First-principles data

Compound	Space group	System	Theory	Remark	Result	measured
Ga2AlAs3	I-4m2	+3% uniaxial strain along [110], other dimensions held	GFN1-xTB (tight binding)	-	strain energy E$_{s}$ 5.248 meV atom⁻¹; uniaxial stress (+ tensile, − compressive) 2.353 GPa	-
Sc6Cr2In	Immm	-	GGA-PBE	-	length of lattice vector a 8.987 Å; unit cell dimension b 9.050 Å; c-axis lattice parameter 9.547 Å	-
MnCl$_{2}$	-	two-dimensional (2D) nanosheet	PBEsol+U	without LO-TO splitting	top zone-centre optical mode 291 cm^-1	-
Al$_{3}$B$_{5}$N$_{8}$	P3m1, No. 156	under 1 GPa	r2SCAN+D3(BJ)	-	length of lattice vector a 2.620 Å; c-axis lattice parameter 26.44 Å; calculated density 2.611 g/cm³; average nearest-neighbor distance 1.624 Å; shortest Al–X distance (X in the first shell) 1.653 Å; first-shell Al bond distance (max.) 2.030 Å	-
CaCu5-type LaCo$_{5}$	-	under uniaxial strain of -1.5% in the [1$\bar{1}$00] direction, other dimensions fixed	GGA-PBEsol	-	average nearest-neighbor distance 2.479 Å; shortest Co–X distance (X in the first shell) 2.401 Å; first-shell Co bond distance (max.) 2.463 Å	-
V$_{2}$NP	R$\bar{3}$m, No. 166	-	PET-OMat-S (machine-learned potential)	-	c$_{44}$ 85.40 GPa; Poisson's ratio (Hill) 0.349; longitudinal wave speed c$_{L}$ in a polycrystal 7.510 km/s; v$_{t}$ (polycrystal) 3.615 km/s; elastic Debye temperature θ$_{D}$ 540.2 K	-
Al4Te2SeS	P3m1	on the lattice of Ga4Te2SeS	GW (G0W0 from PBE)	-	calculated band gap E$_{g}$ 1.39 eV	-
LuScSi$_{2}$O$_{7}$	C2, No. 5	under uniaxial strain of -2.25% in the [100] direction, other dimensions fixed	GGA-PBE	-	average nearest-neighbor distance 1.726 Å; shortest Lu–X distance (X in the first shell) 2.162 Å; first-shell Lu bond distance (max.) 2.283 Å	-
LiNbO2	P63/mmc	-	GGA-PBEsol	doubtful	CBM effective mass 1.69 m0	-
Mo$_{4}$IrPt$_{2}$Ag	Pmm2, No. 25	-	r²SCAN	-	atomic volume 15.3 Å3/atom	-
TiHfCN	R3m, No. 160	uniaxial strain ∥ [1$\bar{1}$00]: +2.4%	GGA-PBE	-	electronic density of states near the Fermi level (within about 0.2 eV) 0.313 states/eV per atom; average electron speed at the Fermi level 6.270 10⁵ m/s; strain energy E$_{s}$ 8.459 meV atom⁻¹; uniaxial stress (+ tensile, − compressive) 9.940 GPa	-
Sr2AlNbO6	P4/mmm	-1.6% biaxial strain in the (001) plane	PBE0@PBE	-	calculated band gap E$_{g}$ 3.17 eV	-
beta-Si$_{3}$N$_{4}$	P6$_{3}$/m, No. 176	uniaxial strain ∥ [1$\bar{1}$00]: +1.2%	GFN1-xTB (tight binding)	-	atomic volume 11.4 Å3/atom	unstrained Si3N4 (P63/m): volume = 10.40 Å³/atom (295 K, diffraction)
KLiNb2O6	R32	-	GGA-PBEsol	without LO-TO splitting	top zone-centre optical mode 892 cm^-1	-
MnCoAlSi	F-43m	+1.5% uniaxial strain along [111], other dimensions held	GGA-PBE	-	average nearest-neighbor distance 2.444 Å; shortest Al–X distance (X in the first shell) 2.447 Å; first-shell Al bond distance (max.) 2.472 Å	-
Ba$_{3}$ZrTi$_{2}$O$_{9}$	P4/mmm, No. 123	(100) biaxial strain, ε$_{∥}$ = +3%, ε$_{⊥}$ = 0	rigid-ion Morse (force field)	-	strain energy E$_{s}$ 26.96 meV atom⁻¹; mean in-plane stress σ$_{∥}$ (positive = tensile) 9.781 GPa	-
Sr$_{2}$Pb$_{2}$O$_{3}$S	Fmm2, No. 42	-0.8% biaxial strain parallel to (001)	HSE06@PBE	-	calculated band gap E$_{g}$ 1.41 eV	-
ordered GeS$_{0.25}$Te$_{0.75}$	Pm, No. 6	-	GLLB-SC	-	orientationally averaged effective hole mass (harmonic average) 0.120 m0	-
HfSn3O8	P-4m2	on the lattice of HfZr3O8	GGA-PBE	-	calculated band gap E$_{g}$ 1.25 eV	-
ferroelectric LiNbO$_{3}$	R3c, No. 161	R3c before relaxation	HSE06@PBE	-	calculated band gap E$_{g}$ 5.45 eV	band gap = 4.0 eV (approximate value)
In$_{3}$PAs$_{2}$	Imm2, No. 44	-	GFN1-xTB (tight binding)	-	atomic volume 27.5 Å3/atom	-
FeCd13	C2/m	-	PET-OMat-S (machine-learned potential)	-	atomic volume 21.8 Å3/atom	-
ordered Ga$_{0.25}$Al$_{0.75}$N	P3m1, No. 156	-	GGA-PBEsol	-	orientationally averaged effective hole mass (harmonic average) 0.709 m0	-
Li$_{2}$MgCrF$_{7}$	Ima2, No. 46	-	r²SCAN	-	net magnetic moment μ 0.27 Bohr magnetons per atom	-